Simulation summary

According to r2SCAN, wurtzite-stannite Cu₂CdSiSe₄ ([100] axis strained uniaxially by -1%) has a calculated band-gap energy of 0.81 eV.
At the AM05 level, the lithium scandium tantalum oxide LiSc₂TaO₆ (space group R3) (under biaxial strain of +0.75% in the (0001) plane) shows a calculated band-gap energy of 4.27 eV.
According to HSE06, Sn₃PO₄F₃ (space group R3) has a calculated band-gap energy of 4.79 eV. Measurements on it find an optical gap of 4.31 eV (at room temperature, by diffuse reflectance, on a powder).
According to PBEsol, Au₂Pt intermetallic (space group Immm) has a calculated band-gap energy of 0.00 eV.